Calculated properties

| compound | space group | case | experiment | functional | remark | result |
|---|---|---|---|---|---|---|
| BiCN<sub>2</sub>F | Cmcm | - | - | DFT (r2SCAN) | - | frequency of the lowest Γ-point optical mode (negative values denote imaginary frequencies) -36.30 1/cm |
| ordered Ba<sub>0.25</sub>Ca<sub>0.75</sub>MgSbH | I4mm | - | - | PET-OMAD-S (machine-learned potential) | - | frequency of the lowest Γ-point optical mode (negative values denote imaginary frequencies) 67.08 1/cm |
| PdY | Pnma | - | - | PET-OMat-S (machine-learned potential) | - | VRH shear modulus G 26.77 GPa; Young's modulus E in the Hill approximation 72.40 GPa; polycrystalline Poisson's ratio ν (Hill average) 0.352; polycrystalline longitudinal sound velocity 4.040 km s⁻¹; aggregate shear-wave velocity V<sub>S</sub> 1.929 km s⁻¹; Θ<sub>D</sub> (elastic) 228.6 K |
| HfAu<sub>2</sub>Se<sub>3</sub> | C2/m | - | - | DFT (r2SCAN) | - | E<sub>f</sub> -0.68 eV/atom |
| FeCo5Li2 | I4/mmm | -2.4% uniaxial strain along [100], other dimensions held | - | DFT-PBEsol | - | density of states within about 0.2 eV of the Fermi energy 0.937 states/eV per atom; near-E<sub>F</sub> spin polarization -60.84 %; largest single-site spin moment (m<sub>max</sub>) 2.474 μB; uniaxial stress σ (positive in tension) -6.654 GPa |
| MoSSe | - | ultrathin sheet | - | DFT-PBEsol | - | m<sub>h</sub>* (harmonic average over directions) 0.653 m₀; average in-plane Young's modulus of the sheet 123.9 N/m |
| C<sub>8</sub>H<sub>7</sub>Cl<sub>4</sub>N<sub>2</sub>O<sub>2</sub> | P2<sub>1</sub>/m | - | - | r²SCAN+D3(BJ) | - | frequency of the lowest Γ-point optical mode (negative values denote imaginary frequencies) 29.64 1/cm |
| Hf4Mo | R-3m | on the lattice of Ta4Mo | - | DFT (LDA) | - | theoretical band-gap energy 0.00 eV |
| CoPbCsH<sub>6</sub> | Cm | - | - | MGGAC | doubtful | m<sub>h</sub>* (harmonic average over directions) 2.798 m₀ |
| AuFeCaSi<sub>2</sub> | I-4m2 | - | - | OFR2 | not the ground state | magnetic moment per atom 0.38 μB per atom |
| Sc<sub>2</sub>S<sub>3</sub> | Fddd | -0.8% [001] uniaxial strain | unstrained Sc2S3 (Fddd): band gap 2.53 eV (powder, diffuse reflection spectroscopy) | LC-ωPBE | - | theoretical band-gap energy 6.63 eV |
| KCN | Cc | under 0.5 GPa | KCN (NaCl type, Fm-3m) at ambient pressure: bulk modulus 14.3 GPa | DFT-PBEsol | - | bulk modulus B<sub>0</sub> 15 GPa |
| W<sub>2</sub>TiTa | P4/mmm | - | - | PET-OMat-S (machine-learned potential) | - | relative energy vs. Fm-3m ordering 9.577 meV atom⁻¹ |
| Ti3Ta2NbGe4 | Amm2 | +2% biaxial strain in the (001) plane | - | PET-MAD-S 1.6 (machine-learned potential) | - | volume per atom 16.6 Å³ per atom |
| Sb<sub>2</sub>S<sub>2</sub>Se | R3m | - | - | r²SCAN+D3(BJ) | - | electron effective mass m* 0.26 m₀ |
| Mo4RhPt | F-43m | on the lattice of Cr4RhPt | - | SCAN | - | density of states within about 0.2 eV of the Fermi energy 0.614 states/eV per atom |
| Pd5AuSn3 | P63/mcm | at 7.5 GPa | - | SG4 | - | density of states within about 0.4 eV of the Fermi energy 0.326 states/eV per atom |
| InSmTe<sub>2</sub> | R-3m | - | - | PET-OMat-S (machine-learned potential) | - | VRH shear modulus G 18.68 GPa; Young's modulus E in the Hill approximation 45.76 GPa; single-crystal elastic constant C11 50.60 GPa; single-crystal elastic constant C12 12.04 GPa; single-crystal elastic constant C13 18.95 GPa; single-crystal elastic constant C33 48.49 GPa |
| Ba2Ca2ZnCu | Amm2 | - | - | DFT (r2SCAN) | - | volume per atom 37.9 Å³ per atom |
| Pd<sub>3</sub>W | P4/mmm | - | - | DFT-PBEsol | - | volume per atom 14.7 Å³ per atom |
| In<sub>2</sub>Ag<sub>4</sub>Ca<sub>3</sub> | C2/m | +2.4% [100] uniaxial strain | - | DFT-PBEsol | - | density of states within about 0.2 eV of the Fermi energy 0.585 states/eV per atom; E<sub>strain</sub> 1.574 meV atom⁻¹; uniaxial stress σ (positive in tension) 0.692 GPa |
| LN-type TiZnO<sub>3</sub> | - | - | TiZnO3 (R-3): band gap 3.06 eV | DFT (LDA) | - | theoretical band-gap energy 2.92 eV |
| Pt<sub>3</sub>NiSi<sub>8</sub> | Pm-3m | - | - | hybrid DFT (HSE06) | - | theoretical band-gap energy 0.00 eV |
| Al2TeSe | Ima2 | - | - | DFT-PBEsol | - | density of states within about 0.4 eV of the Fermi energy 0.093 states/eV per atom |